Simulation summary

Mn3Bi (space group P63/mmc) by r2SCAN => net magnetization 0.00 μB/atom
LiSr4CuNi2N4 (space group Fmmm), (100) surface, no spin by r2SCAN => workfunction 2.24 eV
tetragonal VO(NO3)2 (space group I4/mcm) by r2SCAN+U+rVV10 => theoretical bandgap energy 0.89 eV
triclinic Ni3VO5 (space group P-1) by r2SCAN+U => E_form -1.62 eV/atom
rocksalt-derived Mg2NbN3 (space group C2/m) by DD-r2SCANH with spin-orbit coupling => theoretical bandgap energy 1.89 eV
tetragonal MgGeBi2 (space group P4/nmm) by r2SCAN+rVV10 => net magnetization 0.00 μB/atom
tetragonal Fe3Ni4 (space group I4/mmm), (112) slab by r2SCAN => E_surf 2.33 J m-2
trigonal Ni2Co3V3B9N9Cl16 (space group P3m1) by r2SCAN+rVV10 => theoretical direct band gap 0.17 eV
orthorhombic Mg2BeB2C3 (space group Amm2), (100) slab by r2SCAN+rVV10 => workfunction 3.40 eV
cubic IrO3 (space group Fd-3m) by r2SCAN => incompressibility 128 GPa
2H-BaMnO3 (space group P63/mmc) by r2SCAN => maximum on-site magnetic moment 2.39 μ_B, magnetisation μ0M 0.00 T, ferromagnetic stabilization energy relative to the lowest competing magnetic order -160 meV per magnetic atom [experiment: ordered moment = 1.31 μB (for Mn, 1.7 K, neutron powder diffraction)]
orthorhombic Mo3PtP5 (space group Pnma), non-spin-polarized by r2SCAN+rVV10 => mass density 7.34 g/cm3, atomization energy per atom 5.03 eV/atom, DOS at the Fermi level 0.389 per eV per atom
Er8Mn3Mo5O28 (space group C2) by r2SCAN+U (remark: 4f moments left out; the magnetic order is undecided) => maximum on-site magnetic moment 3.93 μ_B, magnetisation μ0M 0.00 T, ferromagnetic stabilization energy relative to the lowest competing magnetic order -1 meV per magnetic atom
orthorhombic Ti2TaN2 (space group Cmce) by r2SCAN => E_form -1.56 eV/atom
orthorhombic Y2Zn2O5 (space group Pna2_1) by r2SCAN => mass density 5.43 g/cm3, energy relative to the most stable decomposition products 78 meV atom⁻¹, atomization energy per atom 5.62 eV/atom
antiperovskite MgCo3C by PBEsol => incompressibility 219 GPa
monoclinic FeInTh2AsO5 (space group P2_1/m), j: 0.7, double counting: following, bands: r2scan, kelvin: 600 by r2SCAN+DMFT at 600 K with J = 0.7 eV, paramagnetic => paramagnetic DMFT band gap 0.0 eV, largest long-lived local moment of the paramagnet along a single axis from dynamical mean-field theory 1.55 μ_B, max. local √⟨m_z²⟩ (DMFT) 2.28 μ_B
tetragonal Mn4PtAl2B4O12 (space group I-42m), (112) slab by r2SCAN+U => E_surf 1.10 J m-2
LiSnAs (space group R-3m) by r2SCAN+rVV10 => E_form -0.43 eV/atom
orthorhombic Na3Mn2P3 (space group Imma) by r2SCAN => mass density 2.86 g/cm3, energy relative to the most stable decomposition products 81 meV atom⁻¹, atomization energy per atom 3.06 eV/atom
monoclinic Cu3GaO6 (space group C2/m) by r2SCAN => mass density 5.81 g/cm3, energy relative to the most stable decomposition products 151 meV atom⁻¹, atomization energy per atom 4.00 eV/atom
monoclinic NaBC2O6 (space group C2) by HSE06 (remark: relaxed again to a b axis 12% longer than its try's) => Heyd–Scuseria–Ernzerhof (HSE06) bulk modulus B 44 GPa, shear modulus (HSE06) 11 GPa, Young's modulus calculated with HSE06 32 GPa
Ir2SiO6 (space group P21) by r2SCAN (remark: the magnetic order is undecided) => maximum on-site magnetic moment 0.34 μ_B, magnetisation μ0M 0.06 T, abs((N_↑ − N_↓)/(N_↑ + N_↓)) at EF 7 %, ferromagnetic stabilization energy relative to the lowest competing magnetic order 2 meV per magnetic atom
HgI2 (space group P-3m1) by HSE06 => theoretical direct band gap 2.41 eV [experiment: HgI2 (tetragonal (red), P42/nmc): band gap = 2.1 eV (single crystal)]